Simulation summary

* Tl2MnSnSe4 in I-42m, on the lattice of Tl2MnSnTe4: LDA largest spin moment on one atom 4.428 μB
* Mn2RuC6As6 in P-31m: N12 largest spin moment on one atom 3.748 μB
* tetragonal EuAgTeF in P4/nmm, at the lattice parameters of EuAgSeF: HSE06 largest spin moment on one atom 6.852 μB
* tetragonal Cd3Mn2SeTe4 in I-4m2, at the lattice parameters of Cd3Zn2SeTe4: r2SCAN largest spin moment on one atom 4.500 μB
* RbCrF6 in R-3, -3.6% biaxial strain in the (0001) plane: LDA+U largest spin moment on one atom 1.069 μB, energy relative to the unstrained cell 12.01 meV/atom, mean in-plane stress, positive in tension -3.729 GPa
* tetragonal Ag2MnPbS4 in I-42m: HSE06 (remark: doubtful: it relaxed to a cell whose proportions differ from the given one's by over 8%) largest spin moment on one atom 4.474 μB
* rhombohedral nickel(II) stannate in R-3, uniaxial strain ε = -2.25% along [11-20]: vdW-DF2 largest spin moment on one atom 1.587 μB, energy relative to the unstrained cell 4.699 meV/atom, uniaxial stress, positive in tension -3.813 GPa
* monoclinic MgVO2 in C2/m: r2SCAN largest spin moment on one atom 2.278 μB
* orthorhombic MnAlF5 in Immm: DD-r²SCANH largest spin moment on one atom 4.463 μB [lab value: MnAlF5 (phase not stated): ordered moment 4.05 μB (for Mn, 1.2 K)]
* rhombohedral MnPbO3 in R-3: BLYP largest spin moment on one atom 2.595 μB
* Cs2MoOI5 in I4mm: PBEsol+U (remark: not the ground state) largest spin moment on one atom 1.003 μB
* ErSBr in Pmmn: rVV10 largest spin moment on one atom 2.826 μB
* hexagonal HoCo3B2 in P6/mmm, uniaxial strain ε = +1.5% along [11-20]: LDA+U largest spin moment on one atom 3.944 μB [lab value: unstrained HoCo3B2 (phase not stated): ordered moment 5.08 μB (for Ho, 4.5 K, neutron diffraction)]
* orthorhombic copper(I) chromite in Cmcm, uniaxial strain ε = -3% along [100]: HSE06 largest spin moment on one atom 2.830 μB [lab value: unstrained CuCrO2 (R-3m): ordered moment 2.8 μB (single crystal, for Cr, 5 K, neutron diffraction)]
* triclinic MnPtO4 in P-1: optB88-vdW largest spin moment on one atom 2.701 μB
* rhombohedral CaNi4O8 in R-3m, biaxial ε∥ = +1%, (0001) plane: mBEEF largest spin moment on one atom 1.636 μB